[TPSS] tetragonal Cs2SrH4 (No. 139): volume = 26 Å³ per atom
[DFT (PBEsol)] rhombohedral Ga2NP (No. 160), biaxially strained by +3% in the (0001) plane: energy relative to the unstrained cell = 18.70 meV/atom, mean in-plane stress, positive in tension = 6.070 GPa
[MS2] trigonal CaMn2As2 (No. 164), biaxially strained by +2% in the (0001) plane (remark: not the ground state; doubtful: the run may have ended in a false, metastable or unconverged electronic or spin state): net magnetic moment = 0.8 μB per atom
[DFT (r2SCAN)] hexagonal Zn4InGaO7 (No. 194), under uniaxial strain of +1% in the [1-100] direction: static dielectric constant = 10
[DFT (r2SCAN)] hexagonal Mg6SeS5 (No. 189): density = 2.934 g/cm³, mean distance to the nearest neighbour = 2.592 Å, lattice constant a = 6.375 Å, lattice constant c = 6.193 Å, mean distance from Se to its 6 nearest neighbours = 2.682 Å, mean distance from S to its 6 nearest neighbours = 2.619 Å
[DFT (r2SCAN)] NiAs-type AlAs, under uniaxial strain of +2% in the [0001] direction: volume = 18 Å³ per atom [lab value: unstrained AlAs (F-43m): volume = 22.67 Å³/atom (diffraction)]
[DFT (LDA)] famatinite-type Cu3AsSe4, under uniaxial strain of +1.6% in the [001] direction (remark: without LO-TO splitting): highest zone-center phonon frequency = 234 cm⁻¹
[DFT (LDA)] trigonal InAlN2 (No. 156), P = 2.5 GPa: computed band gap = 1.1 eV [lab value: Al0.5In0.5N (alloy, wurtzite, P63mc): optical gap = 2.56 eV (film, sputtered on sapphire, degenerate n-type 10^20-10^21 cm-3, Burstein-Moss shifted)]
[DFT (PBEsol)] monoclinic AcInTe2 (No. 11): formation energy = -1.1 eV per atom
[DFT (LDA)] orthorhombic Cd4SnSe5 (No. 44) (remark: doubtful: it includes the strain energy of another functional's geometry): formation energy = -0.4 eV per atom
[MACE-MPA-0 (machine-learned potential)] orthorhombic LaCuAlGa2 (No. 42): highest zone-centre vibration of the computed cell = 288.9 cm⁻¹, energy of mixing from LaCuGa3 and LaCuAl3 in the I4mm structure = 23.62 meV/atom
[optB88-vdW] trigonal Sr2SeH2 (No. 164): lowest optical phonon at the zone centre (negative if imaginary) = 97.34 cm⁻¹